{"compound": "NiAs-type PtSn", "space_group": "P63/mmc", "system": "+0.75% biaxial strain in the (11-20) plane", "method": "LDA", "density of states within about 0.2 eV of the Fermi level [states/eV per atom]": 0.399, "mean Fermi velocity [10⁵ m/s]": 9.003}
{"compound": "beta-Sn", "system": "+6.75% shear, axes [110] and [001]", "method": "mTASK", "computed band gap [eV]": 0.0, "lab value": "unstrained Sn (I41/amd): band gap 0 eV (a metal, no gap)"}
{"compound": "intermetallic MoCo2Ni", "space_group": "P4/mmm, no. 123", "method": "PBEsol+SOC", "remark": "doubtful: the average over energy may be far from the value at the Fermi level itself, and can even change the other way", "density of states within about 0.2 eV of the Fermi level [states/eV per atom]": 0.832}
{"compound": "ordered Ge1.5Si1.5N4", "space_group": "R3, no. 146", "system": "ε_biax = +0.75% in the (0001) plane", "method": "PBEsol", "static dielectric constant": 11}
{"compound": "Pb2MgZnTe4", "space_group": "Pm", "method": "r²SCAN", "mean electron effective mass [m_e]": 0.48}
{"compound": "CdI2-type SiS2", "space_group": "P-3m1", "system": "at 8 GPa", "method": "HSE06+D3", "computed smallest direct gap [eV]": 2.910, "hole mass (harmonic mean over directions) [m_e]": 0.464}
{"compound": "intermetallic AuZn5", "space_group": "P21/m, no. 11", "method": "PBEsol", "volume [Å³/atom]": 15}
{"compound": "C4H12F4O2Se2Sn2", "space_group": "P-1", "system": "at 0.5 GPa", "method": "r²SCAN+D3(BJ)", "hole mass (harmonic mean over directions) [m_e]": 2.155}
{"compound": "intermetallic Rh5PtAl6", "space_group": "Cmmm, no. 65", "method": "PBEsol", "bulk modulus [GPa]": 210}
{"compound": "O7Si2Y2", "space_group": "Fd-3m, no. 227", "system": "-0.5% axial strain in the [110] direction", "method": "r²SCAN", "remark": "doubtful", "mean electron effective mass [m_e]": 1.30}
{"compound": "intermetallic Rh8Cu", "space_group": "I4/mmm, no. 139", "system": "+4.5% shear, axes [001] and [100]", "method": "SevenNet-l3i5 (machine-learned potential)", "energy relative to the unstrained cell [meV/atom]": 12.57, "shear stress [GPa]": 6.376}
{"compound": "Ba2SnI6 (barium tin iodide)", "space_group": "R-3m, no. 166", "system": "keeping the Sr2SnI6 lattice", "method": "r²SCAN+rVV10", "computed smallest direct gap [eV]": 2.298}
{"compound": "intermetallic Sc2AuAg", "space_group": "Pmma, no. 51", "method": "PBEsol", "density of states within about 0.2 eV of the Fermi level [states/eV per atom]": 1.426}
{"compound": "antiperovskite Ca3OSn", "space_group": "Pm-3m, no. 221", "system": "+1.5% axial strain in the [111] direction", "method": "WC", "volume [Å³/atom]": 22, "lab value": "unstrained Ca3OSn (Pm-3m): volume 22.59 Å³/atom (diffraction)"}
{"compound": "Ni4GaSn2Sb (nickel gallium tin antimonide)", "space_group": "I4/mmm, no. 139", "method": "PBEsol", "formation energy [eV/atom]": 0.1}
{"compound": "Mg4Pt3In", "space_group": "P4/mmm", "method": "vdW-DF-cx", "remark": "doubtful: it includes the strain energy of another functional's geometry", "formation energy [eV/atom]": -0.6}